DFT results

At the DFT (PBEsol) level, Ti<sub>3</sub>Lu<sub>4</sub>O<sub>12</sub> (No. 148) (biaxial ε<sub>∥</sub> = -3%, (0001) plane) (remark: doubtful) shows an electron effective mass of 1.87 m_0.
At the DFT (PBEsol) level, InAl2N3 (P3m1) (remark: doubtful) shows a static relative permittivity of 10.
At the AM05 level, LiAg6Cd (P4/mmm) shows a DOS within ~0.2 eV of E<sub>F</sub> of 0.284 states/eV per atom.
At the DFT (PBE) level, Co<sub>4</sub>MgO<sub>5</sub> (No. 160) shows a magnetization M of 1.1 μ_B/atom.
According to DFT (PBE), SnMg<sub>2</sub>SiO<sub>6</sub> (No. 146) has a calculated direct gap E<sub>g</sub>,dir of 3.566 eV.
Experimentally, WSSe (P3m1) has an optical gap of 1.89 eV (film, 1 layer, 4 K, reflectance contrast and photoluminescence). At the HSE06@PBE level, 2H-WSSe (No. 186) shows a calculated E<sub>g</sub> of 1.4 eV.
According to HSEsol, Si<sub>3</sub>Ge (No. 115) has a calculated E<sub>g</sub> of 0.9 eV.
According to PET-OMat-S+D3(BJ) (machine-learned potential), Ga<sub>2</sub>TeSe (No. 160) has a V/N of 27 Å³/atom.
At the r2SCANh level, ScPb2TaO6 (Pmm2) shows a calculated direct gap E<sub>g</sub>,dir of 3.849 eV.
According to LDA+U, TiMo2TaSe8 (Pmm2) (on the lattice of TiMo2TaS8) has a calculated E<sub>g</sub> of 0.0 eV.
According to DFT (PBE), Lu2CoAl3 (P63/mmc) has a magnetization M of 0.0 μ_B/atom.
At the PET-OMAD-S (machine-learned potential) level, RbKTiCl6 (F-43m) (-0.5% uniaxial strain along [001]) shows an E(ε) − E(0) of 0.027 meV per atom and a longitudinal stress in uniaxial tension (+) or compression (−) of -0.068 GPa.
At the rev-vdW-DF2 level, NbPtSe<sub>2</sub>Te<sub>2</sub> (No. 156) shows a V/N of 25 Å³/atom.
According to DFT (LDA), bcc iridium (remark: doubtful) has a magnetization M of 0.0 μ_B/atom.
At the DFT (LDA) level, Zn<sub>2</sub>Ca<sub>3</sub>SrN<sub>4</sub> (No. 38) (biaxial ε<sub>∥</sub> = +1.5%, (001) plane) shows a harmonic mean of the directional hole effective masses of 0.761 m_0.
At the SevenNet-0 (machine-learned potential) level, BiLiO<sub>2</sub> (No. 166) shows an elastic constant C<sub>11</sub> of 105.2 GPa, an elastic constant C<sub>12</sub> of 53.70 GPa, an elastic constant C<sub>13</sub> of 26.08 GPa, an elastic constant C<sub>33</sub> of 93.79 GPa and an elastic constant C<sub>44</sub> of 15.05 GPa.